* InLu<sub>2</sub>Pd<sub>2</sub>(100) [P4/mbm, no. 127], 11.3 Å film: SCAN work function 3.4 eV
* ILaO [P4/nmm, no. 129], neutral vacant O site, 24-atom cell: HSE06@PBE calculated widest gap near the Fermi level 3.052 eV, calculated gap between filled and empty levels 1.969 eV [experimental value: undoped ILaO (P4/nmm): band gap = 4.82 eV (powder, diffuse reflectance)]
* TiBrCl [P4/nmm]: DFT-HSE06 calculated band gap 3.3 eV
* N<sub>2</sub>NbTa, (10-10) film, about 10 Å thick, with P for the outermost N: DFT-PBEsol work function 5.0 eV
* O<sub>8</sub>SnTi<sub>3</sub> [Immm, no. 71], O-site N (site 1 of 3), 12.5% N: DFT-PBEsol net spin moment of the cell 1 μB, largest spin moment on one atom 0.588 μB
* Ge<sub>3</sub>Si<sub>2</sub>Sn [Imm2, no. 44]: PET-MAD-S 1.6 (machine-learned potential) volume 24 Å³ per atom
* BaCdFSb(100) [P4/nmm, no. 129], 4.6 Å film: DFT-PBE (remark: doubtful) shortest distance between two atoms 2.560 Å
* CdO<sub>6</sub>Si<sub>2</sub>Zn [R3, no. 146], neutral Si self-interstitial, 40-atom cell, from the pure elements: DFT-PBEsol formation energy 5.9 eV
* PtSeTe [P-3m1, no. 164], Pt-site Rh (next to 6 Te), 1 in 8: PET-OMat-S (machine-learned potential) substitution energy 0.0 eV
* Al3FeCo2Ni2 [I4mm]: SevenNet-l3i5 (machine-learned potential) shear modulus (Hill average) 56.60 GPa, Young's modulus (Hill average) 153.2 GPa, highest zone-centre vibration of the computed cell 315.0 cm⁻¹, Poisson's ratio (Hill average) 0.353, longitudinal speed of sound in a polycrystal 6.200 km/s, transverse speed of sound in a polycrystal 2.953 km/s
* Ge<sub>5</sub>STe<sub>4</sub> [Cm, no. 8]: DFT-PBEsol (remark: doubtful) hole mass (harmonic mean over directions) 0.070 m_e
* GeNi<sub>2</sub> [P6<sub>3</sub>/mmc, no. 194]: PW91 (remark: doubtful: it includes the strain energy of another functional's geometry) formation energy -0.2 eV per atom [experimental value: GeNi2 (Pnma): formation enthalpy = -0.383 eV/atom]
* In3Ga2AsSb4 [Cm]: PET-MAD-S 1.6 (machine-learned potential) shear modulus (Hill average) 24.63 GPa, Young's modulus (Hill average) 62.72 GPa, highest zone-centre vibration of the computed cell 220.0 cm⁻¹
* Cu3Au-type Ir<sub>3</sub>Sc(111), 11.2 Å film: DFT-PBEsol work function 4.6 eV
* In4Te2SeS [Pm]: PBE+D3(BJ) volume 32 Å³ per atom
* Al<sub>5</sub>Zn<sub>3</sub> [P2/m, no. 10], Zn-site Ga (next to 8 Al and 4 Zn), 1 in 12: DFT-r2SCAN (remark: doubtful) substitution energy 0.1 eV